Calculations on Cu3 In1 (Immm, No. 71) with HSEsol yield a calculated VBM–CBM gap of 0.00 eV.
Calculations on the (100) surface of Ag1 Cd2 Ga1 Se4 (I-42m, No. 121) (15.0 Å thick layer) with hybrid DFT (HSE06) yield a calculated VBM–CBM gap of 1.58 eV. Measurements on bulk Ag1 Cd2 Ga1 Se4 (phase not stated) find a band gap of 1.7 eV (293 K, approximate value).
Calculations on P substituting for Si in a sheet of SiC (2.78% P) with DFT (r2SCAN) yield an IP of 3.23 eV.
With DFT (r2SCAN), we obtain for the (110) surface of Hf5TaFe4 (P4/mmm) (4.4 Å film) a γ_surf of 2.26 J m⁻².
Calculations on BeMg2SeS2 (Cm) with DFT (r2SCAN) yield a cell volume per atom of 20.9 A^3/atom.
With DFT-PBEsol, we obtain for neutral V_F in Cs1 F6 Na1 Pb1 (P312, No. 149) (calculated in a cell of 27 atoms) a M_tot per cell of 1 μ_B and a largest local magnetic moment (spin contribution) of 0.165 μ_B.
With hybrid DFT (HSE06), we obtain for Ag2 Al1 Cu9 Ni3 (Cm, No. 8) a calculated VBM–CBM gap of 0.00 eV.
With DFT (r2SCAN), we obtain for the (110) surface of Ag4 Cu1 (Pmmm, No. 47) (9.1 Å thick layer) a γ_surf of 0.99 J m⁻².
With DFT-PBEsol, we obtain for Ge1 O8 Rb8 Si1 (P1, No. 1) a cell volume per atom of 20.4 A^3/atom.
With DFT (r2SCAN), we obtain for the (10-10) surface of ScNb2B6 (P6/mmm) (4.6 Å film) a γ_surf of 3.82 J m⁻².
Calculations on Ag2 Ir1 Zn8 (Immm, No. 71) with DFT (r2SCAN) yield a cell length a of 4.196 angstrom, a cell length b of 6.787 angstrom, a lattice constant c of 11.50 angstrom, a calculated density of 9.443 g/cm3, a ⟨d_NN⟩ of 2.584 angstrom and a minimum atomic pair distance r_min of 2.555 angstrom.
With DFT (r2SCAN), we obtain for HfPd5In4 (P4/mmm) a cell volume per atom of 17.7 A^3/atom.
Calculations on the (100) surface of Zr2Rh2Ag (P4/mbm) (3.7 Å film) with hybrid DFT (HSE06) yield a calculated VBM–CBM gap of 0.00 eV.
With HSE06+D3(BJ), we obtain for neutral Cu_i in Bi3 Sb2 Sc1 Te9 (P3m1, No. 156) (calculated in a cell of 45 atoms) a calculated largest energy gap near the Fermi level of 0.738 eV and a calculated occupied-unoccupied gap of 0.000 eV.
Calculations on Hf3 Se1 (I-4, No. 82) with DFT-PBEsol yield an E_f of -0.63 eV atom⁻¹.
Calculations on Ir6 Ti6 Y1 Zr5 (Cm, No. 8) (intermediate pair configuration) with hybrid DFT (HSE06) yield an average DOS within approximately ±0.4 eV of the Fermi level of 0.568 states/eV per atom.
Calculations on bcc molybdenum with PBEsol+DMFT yield a calculated VBM–CBM gap of 0.00 eV. When it is measured, the band gap is 0 eV (a metal, no gap).
With vdW-DF2, we obtain for S substituting for P in Pd5ZnP (P4/mmm) (1 in 4) an average DOS within approximately ±0.4 eV of the Fermi level of 0.394 states/eV per atom.
With hybrid DFT (HSE06), we obtain for SrPd3P (Pm) an average DOS within approximately ±0.4 eV of the Fermi level of 0.294 states/eV per atom.
Calculations on neutral V_Pt (next to 4 Ge, 2 Pd, 2 Pt and 2 Si) in Ge6 Pd3 Pt5 Si2 (Pm, No. 6) (calculated in a cell of 32 atoms) with DFT (r2SCAN) yield an average DOS within approximately ±0.4 eV of the Fermi level of 0.265 states/eV per atom.
With MGGAC, we obtain for A15 Nb3Au an average DOS within approximately ±0.4 eV of the Fermi level of 1.165 states/eV per atom.
Calculations on Be1 Sb2 Si1 (I-42d, No. 122) with DFT (r2SCAN) yield an E_f of 0.04 eV atom⁻¹.
With DFT-PBEsol, we obtain for the (11-20) surface of InAl3As2Sb2 (P3m1) (10.6 Å film) a γ_surf of 0.44 J m⁻².
Calculations on Al1 In1 S4 Sc8 Se2 (C2/m, No. 12) with PET-OMAD-S (machine-learned potential) yield a Hill-averaged shear modulus G_H of 42.10 GPa, a VRH Young's modulus of 108.0 GPa, a maximum zone-centre phonon frequency ω_max of the modelled cell of 361.2 cm^-1, an enthalpy of mixing ΔH_mix from the P2/m end members Sc4InSeS2 and Sc4AlSeS2 of 1.843 meV per atom, a VRH Poisson's ratio of 0.283 and a longitudinal sound velocity v_l (polycrystalline) of 5.691 km/s.